Simulation summary

At the HSE06 level, ZnAl3AsSe4 [P1] shows a density of 4.132 g/cm³, a mean distance to the nearest neighbour of 2.407 Å, a lattice constant a of 5.587 Å, a lattice constant b of 6.779 Å, a lattice constant c of 6.844 Å and a mean distance from the Al site to its 4 nearest neighbours of 2.413 Å.
According to r²SCAN, K4ThS4 [C2/m] has an elastic Debye temperature of 203.1 K.
According to r²SCAN, tetragonal BaCaBi [P4/nmm] has a volume of 39.4 Å³ per atom.
According to EAM (force field), hexagonal TiAuAl [P63/mmc] (-0.75% equibiaxial strain in (10-10)) has a volume of 17.7 Å³ per atom.
According to HSE06, monoclinic CsSbF4 [C2] has a calculated smallest direct gap of 5.662 eV and a hole mass (harmonic mean over directions) of 3.831 m_e.
At the vdW-DF2 level, rhombohedral CdHg2Zn2Te5 [R3m] shows a formation energy of -0.26 eV per atom.
At the PBEsol+DMFT level, VMoFe2As4 [Pm] shows a largest lasting moment of a d shell in the paramagnet of 1.459 μB, a largest instantaneous moment of a d shell of 2.154 μB and a mass enhancement of the quasiparticles of 2.434.
According to TM, cubic Ir3Pb7 [Im-3m] has a calculated band gap of 0.00 eV.
According to PBEsol, orthorhombic MgCd3Te4 [Pmm2] has an energy relative to the I-42m order of -0.351 meV/atom.
According to PBEsol, pyrochlore Lu2V2O7 has a spin polarisation near the Fermi level of 97.82 % and a largest spin moment on one atom of 1.001 μB. Experiment gives it an ordered moment of 0.97 μB (powder, for V, 5 K, SQUID saturation moment per V).
According to r²SCAN, rutile MgF2 [P42/mnm] (+3% biaxial strain in the (110) plane) has a static dielectric constant of 5.7. Measurements on unstrained MgF2 (P42/mnm) find a static permittivity of 5.5.
At the MACE-MPA-0 (machine-learned potential) level, half-Heusler ZrPdPb (remark: without LO-TO splitting) shows a highest zone-center phonon of 153 cm⁻¹.
At the PBEsol level, high-pressure clinoenstatite (MgSiO3) [C2/c] shows an onset of strong absorption (10 per μm) of 6.321 eV, a reflectance at 589 nm of 7.499 %, a refractive index at 589 nm of 1.754, an extinction coefficient at 589 nm of 0.000, a refractive index at 193 nm of 2.025 and an extinction coefficient at 193 nm of 0.158. When MgSiO3 (amorphous) is measured, the refractive index is 1.5802 (at 589 nm, glass).
According to LDA, tetragonal La2Ni4ZnGa3 [P-4m2] (+2.4% axial strain in the [110] direction) has a density of states within about 0.2 eV of the Fermi level of 0.771 states/eV per atom.
According to HSE06, SrPb5Te6 [C2/m] (+3% biaxial strain in the (001) plane) has a calculated smallest direct gap of 1.529 eV, a hole mass (harmonic mean over directions) of 0.192 m_e, an energy relative to the unstrained cell of 11.13 meV/atom and a mean in-plane stress, positive in tension of 1.623 GPa.
At the EAM (force field) level, monoclinic Fe5Pt2 [C2/m] shows a lowest optical phonon at the zone centre (negative if imaginary) of 103.3 cm⁻¹.